At the r2SCAN+D3(BJ) level, C20H16Br2 (space group P-1) shows a calculated minimum vertical band gap of 3.401 eV. At the DFT (LDA) level, Ta3SiC (space group Cmcm) shows a calculated band-gap energy of 0.0 eV. At the SevenNet-0 (machine-learned potential) level, Mn3Ni2IrSi6 (space group C2/m) shows a shear modulus (VRH average) of 31.26 GPa, a Hill-averaged Young's modulus of 88.74 GPa, a Poisson's ratio from the Hill-averaged bulk and shear moduli of 0.419, an aggregate compressional wave velocity V_P of 5.405 km/s, a shear sound speed (polycrystalline) of 2.014 km/s and an elastic Debye temperature θ_D of 301.1 K. According to GW (G0W0@r2SCAN), S (space group Pnnm) (+1.6% biaxial strain in the (010) plane) has a calculated band-gap energy of 3.7 eV. In the lab, unstrained S (orthorhombic, Fddd) shows a band gap of 2.6 eV. According to DFT-HSE06, K3AlP2 (space group C2/c) has an average volume per atom of 38 Å³/atom. Experiment gives K3AlP2 (P-1) a volume of 29.67 Å³/atom (diffraction). According to DFT-PBEsol, CrPtPdNi (space group P2/m) (under biaxial strain of +0.8% in the (010) plane) has an average DOS within approximately ±0.4 eV of the Fermi level of 1.260 states/eV per atom, a largest local magnetic moment (spin contribution) of 2.836 μB, a strain energy per atom of 2.025 meV per atom and a direction-averaged in-plane stress σ_ip (positive for tension) of 3.047 GPa. At the DFT-HSE06 level, Co2CrGaO6 (space group R3) (under biaxial strain of +0.8% in the (0001) plane) shows an onset of the high-absorption region (α ≥ 10/μm) of 3.001 eV, an optical reflectance for 589 nm light of 29.54 %, a refractive index n (λ = 589 nm) of 3.381, an extinction coefficient κ (λ = 589 nm) of 0.000, a refractive index n (λ = 193 nm) of 2.097 and an extinction coefficient κ (λ = 193 nm) of 1.234. At the rVV10 level, CuSnSb (space group I4mm) shows a calculated band-gap energy of 0.0 eV. According to DFT-r2SCAN, ordered Ga0.5Al0.5N (space group Pca21) has a calculated band-gap energy of 3.6 eV. At the r2SCAN+D3(BJ) level, C12H8O4S4 (space group C2221) (+2.4% biaxial strain in the (001) plane) (remark: doubtful) shows a directionally averaged hole effective mass (harmonic mean) of 8.580 m_e. At the TASK level, Mg6Te5Se (space group C2/m) (-2.4% uniaxial strain parallel to [010]) shows a directionally averaged hole effective mass (harmonic mean) of 0.392 m_e. At the SevenNet-0 (machine-learned potential) level, MgRuO4 (space group I41/a) shows an E_form of -1.4 eV/atom. At the DFT-PBEsol level, Mg3SSe2 (space group P3m1) shows a CBM effective mass of 0.21 m_e. According to DFT-HSE06, NbNi3 (space group Pmmn) (+0.75% shear strain between [010] and [100]) has a calculated band-gap energy of 0.0 eV. According to DFT (LDA), Mg4Pd3Cu (space group Pmmm) has an average DOS within approximately ±0.4 eV of the Fermi level of 0.350 states/eV per atom. At the DFT-r2SCAN level, NiPtAg4Cu10 (space group Pm) shows a smallest first-neighbour distance of silver of 2.653 Å and a d_max from Ag to its first coordination shell of 2.892 Å.